Simulation summary

lanthanum magnesium pentaborate (space group #14) | DFT-r2SCAN | heat of formation -2.91 eV/atom
La<sub>4</sub>Zn<sub>2</sub>O (lanthanum zinc oxide) (space group #139) | DFT-r2SCAN | shear modulus 22 GPa | Young's modulus 60 GPa
Mo<sub>3</sub>Zn<sub>2</sub>N (molybdenum zinc nitride) (space group #213), (310) face | DFT-r2SCAN | surface energy σ 2.30 J/m2
AuIn3P2Te2 (space group P-4m2) | r2SCAN+rVV10 | mean atomic volume 29.0 Å³/atom
Ti<sub>5</sub>Si<sub>2</sub>N<sub>8</sub> (space group #164) | DFT-r2SCAN | net magnetization 0.00 μ_B/atom
dehydroxylated pyrophyllite (Al2Si4O11) (space group P-1) | r2SCAN+U+rVV10 | mean atomic volume 12.8 Å³/atom; vs observed: volume 13.02 Å³/atom (diffraction)
Li2Mo2Se3 (space group P-1) | DFT-HSE06 | calculated minimum vertical gap between the valence and conduction bands 2.13 eV | calculated band-gap energy (incl. SOC) 1.98 eV
Sr<sub>2</sub>Mg<sub>3</sub>Se<sub>5</sub> (strontium magnesium selenide) (space group #166) | DFT-r2SCAN | optical dielectric constant calculated with r2SCAN 5.47
Sc<sub>3</sub>ON<sub>2</sub>(150) surface (space group #71) | DFT-r2SCAN | E<sub>vac</sub> − E<sub>F</sub> 1.87 eV
Pb<sub>26</sub>BeS<sub>27</sub> (lead beryllium sulfide) (space group #160) | r2SCAN+rVV10 | heat of formation -0.67 eV/atom
MgTi<sub>3</sub>O<sub>6</sub> (magnesium titanium oxide) (space group #146), neutral missing Ti atom, Ti-rich | DFT-r2SCAN | defect formation energy 2.25 eV
HfBaSi3O9 (space group No. 150) | DFT-r2SCAN | net magnetization 0.00 μ_B/atom
NiAs-type MnSe (space group P63/mmc) | DFT-r2SCAN | largest site-resolved magnetic moment 4.33 Bohr magnetons | magnetic polarization J 0.00 T | magnetic energy difference ΔE = E<sub>other</sub> − E<sub>FM</sub> (lowest-energy other order) -179 meV per magnetic atom
Al<sub>2</sub>Te<sub>2</sub>Se (space group #9) | r2SCAN+rVV10 | volumetric mass density 4.40 g/cc | energy relative to the most stable decomposition products 27 meV per atom | cohesive energy (E<sub>coh</sub>) 3.69 eV/atom
CsNb<sub>4</sub>O<sub>10</sub> (cesium niobium oxide) (space group #12) | DFT-r2SCAN | heat of formation -2.77 eV/atom
intermetallic YHf<sub>2</sub>Re<sub>6</sub>(101) surface (space group #63) | DFT-r2SCAN | E<sub>vac</sub> − E<sub>F</sub> 3.99 eV
AlSi<sub>2</sub>As(116) surface (space group #122) | DFT-r2SCAN | surface energy σ 0.87 J/m2
Al4B6O15 (space group R3) | r2SCAN's harmonic phonons | ΔE<sub>g</sub>(ZPR) at fixed lattice constants with r²SCAN phonons -962 meV | vibrational correction to E<sub>g</sub> at 300 K and fixed lattice constants from r2SCAN lattice dynamics -1045 meV
InAlO<sub>3</sub> (indium aluminum oxide) (space group #194), temperature: 300, carriers: electrons, doping: 19 | AMSET in r2SCAN with spin-orbit coupling | μ<sub>e</sub> (AMSET, 300 K) 295 cm²/(V s) | AMSET-predicted Seebeck coefficient α at 300 K for 10¹⁹ cm⁻³ electron doping -126 μV K⁻¹ | AMSET power factor at 300 K and optimal electron doping 3.8 μW/(cm K²)
Li<sub>8</sub>Ba<sub>3</sub>Sr<sub>3</sub>Si<sub>4</sub>N<sub>12</sub> (space group #3) | r2SCAN+rVV10 | calculated VBM–CBM gap 2.20 eV
intermetallic Co<sub>2</sub>Pt<sub>9</sub> (space group #12) | DFT-r2SCAN | largest site-resolved magnetic moment 2.31 Bohr magnetons | magnetic polarization J 0.53 T | magnitude of the spin polarization at the Fermi level 18 % | magnetic energy difference ΔE = E<sub>other</sub> − E<sub>FM</sub> (lowest-energy other order) 29 meV per magnetic atom
Nb<sub>16</sub>InPbSi<sub>6</sub>C<sub>8</sub> (space group #174) | DFT-r2SCAN | net magnetization 0.00 μ_B/atom
Ca<sub>33</sub>Mn<sub>4</sub>GeO<sub>38</sub> (space group #146) | r2SCANh | calculated VBM–CBM gap 3.43 eV
Ca2TaN3 (space group Cmc21), (100) surface | RPBE | H adsorption energy (RPBE) 0.33 eV
Cu<sub>3</sub>AsSe<sub>3</sub>S (space group #8) | DFT-r2SCAN | net magnetization 0.00 μ_B/atom
B6O3N4 (space group P-62m) | DD-RSH-CAM | calculated VBM–CBM gap 7.73 eV
MnTiV4O14 (space group P-3) | r2SCAN+U | B<sub>0</sub> 33 GPa
TiNi<sub>6</sub>Pt<sub>4</sub>ZnAl<sub>8</sub>(0001) surface (space group #187) | DFT-r2SCAN | r2SCAN molecular adsorption energy of CH<sub>4</sub> -0.16 eV
intermetallic BaMgGa<sub>2</sub> (space group #141) | r2SCAN+rVV10 | calculated VBM–CBM gap 0.00 eV
KY<sub>2</sub>AgO<sub>4</sub> (potassium yttrium silver oxide) (space group #164) | DFT-r2SCAN | separation ΔE between the top valence band and the next lower band at the hole band edge 0.76 eV | minimum splitting between the top two valence bands near the VBM 0.58 eV | abs(E<sub>v</sub>↑ − E<sub>v</sub>↓) 0.00 eV
AlB2-type ThAl<sub>2</sub> | r2SCAN, from the Fermi surface | ⟨ω<sub>p</sub>⟩ 2.18 eV
K<sub>4</sub>Li<sub>3</sub>Tl<sub>2</sub>Ga<sub>3</sub>F<sub>18</sub> (space group #164) | DFT-r2SCAN | B<sub>0</sub> 51 GPa